| Crystal | Space group | Case | measured | Theory | Remark | Refractive index | Birefringence |
|---|---|---|---|---|---|---|---|
| monoclinic aluminum molybdate | - | - | - | revPBE | of the electrons alone, at long wavelengths | 1.75 | 0.0230 |
| BaEr2ZnO5 | Pnma, no. 62 | - | - | r2SCAN | of the electrons alone, at long wavelengths | 2.05 | 0.0184 |
| barium yttrium tantalate | Fm-3m, no. 225 | - | - | RPBE | of the electrons alone, at long wavelengths | 2.13 | 0.000 |
| diamond (carbon) | - | - | refractive index 2.42 (diamond, visible light); C (graphite, P63/mmc): size of the birefringence 0.5 (single crystal) | r²SCANh | of the electrons alone, at long wavelengths | 2.38 | 0.000 |
| sanbornite (barium disilicate) | - | - | refractive index 1.617 (sanbornite (β, orthorhombic), at 589 nm, single value for biaxial crystal) | PBE+D3 | of the electrons alone, at long wavelengths | 1.67 | 0.0327 |
| rutile titanium dioxide | - | - | refractive index 2.584 (rutile, at 618 nm), size of the birefringence 0.287 (rutile, mean value) | BLYP | of the electrons alone, at long wavelengths | 2.81 | 0.301 |
| 2H-MoSe2 | P63/mmc | - | refractive index 4.83 (2H, at 750 nm, Kramers-Kronig reflectivity), size of the birefringence 1.44 (layered, uniaxial, at 1550 nm, optically negative, spectroscopic ellipsometry) | revPBE+D3 | of the electrons alone, at long wavelengths | 3.89 | 0.962 |
| GdScO3 | Pnma | on the r2SCAN+rVV10 structure | GdScO3 (Pnma): refractive index 2.17 (film, ellipsometry at 400 nm) | HSE06 | on the structure from r²SCAN+rVV10, of the electrons alone, at long wavelengths | 2.05 | 0.0487 |
| chalcopyrite copper gallium sulfide | - | r2SCAN-optimized structure | refractive index 2.67 (chalcopyrite), size of the birefringence 0.0057 (ne < no) | PBEsol | on the structure from r²SCAN, of the electrons alone, at long wavelengths | 2.95 | 0.00327 |
| rock-salt magnesium sulfide | Fm-3m, no. 225 | - | refractive index 2.268 (at 589 nm, 298 K) | B3LYP | of the electrons alone, at long wavelengths | 2.19 | 0.000 |
| CdCl2-type cobalt chloride | - | - | refractive index 1.51 (at 630 nm) | RPBE | it relaxed far from the starting structure; of the electrons alone, at long wavelengths | 1.97 | 0.671 |
| KI | Fm-3m | on the r2SCAN+rVV10 structure | refractive index 1.667 (cubic, at 589 nm) | r²SCAN with spin-orbit coupling, by independent particles and with the shift to HSE06's gap, at 589 nm | - | 1.76 | 0.000 |
| monoclinic gallium oxide | - | cell and ions relaxed in r2SCAN+rVV10 | refractive index 1.93 | r2SCAN | of the electrons alone, at long wavelengths | 1.94 | 0.0320 |
| rock-salt strontium oxide | Fm-3m, no. 225 | r2SCAN-optimized structure | refractive index 1.87 (average index) | HSE06 | on the structure from r²SCAN, of the electrons alone, at long wavelengths | 1.83 | 0.000 |
| hexagonal yttrium indium oxide | P6_3cm, no. 185 | - | - | PBE0 | of the electrons alone, at long wavelengths | 1.94 | 0.0259 |
| 1:2 ordered perovskite barium magnesium niobate | - | - | - | PBEsol | of the electrons alone, at long wavelengths | 2.22 | 0.0379 |
| B1 lithium chloride | - | - | refractive index 1.662 (at 589 nm, 298 K) | r²SCAN+D3 | of the electrons alone, at long wavelengths | 1.69 | 0.000 |
| Gd211 | Pnma, no. 62 | - | - | LDA | of the electrons alone, at long wavelengths | 3.03 | 1.02 |
| inverse spinel copper ferrite | Imma, no. 74 | r2SCAN-optimized structure | - | HSE06 | on the structure from r²SCAN, of the electrons alone, at long wavelengths | 2.34 | 0.160 |
| Bi4O3(BO3)2 | P21/c | - | - | revPBE | of the electrons alone, at long wavelengths | 2.28 | 0.0659 |
| ceria (CeO2) | Fm-3m, no. 225 | r2SCAN-optimized structure | refractive index 2.2 (cubic, at 5000 nm) | r²SCAN with spin-orbit coupling, by independent particles and with the shift to HSE06's gap, at 589 nm | - | 2.53 | 0.000 |
| rock-salt PbSe | Fm-3m | - | refractive index 4.59 (298 K, wavelengths above 3 um) | HSE06+D3 | of the electrons alone, at long wavelengths | 4.22 | 0.000 |
| T′-neodymium cuprate | I4/mmm, no. 139 | geometry optimized at the r²SCAN+U level | - | HSE06 | on the structure from r²SCAN+U, of the electrons alone, at long wavelengths | 2.17 | 0.272 |
| holmium orthoferrite perovskite | - | - | size of the birefringence 0.042 (orthorhombic perovskite, at 633 nm) | PBE+U | of the electrons alone, at long wavelengths | 2.50 | 0.0811 |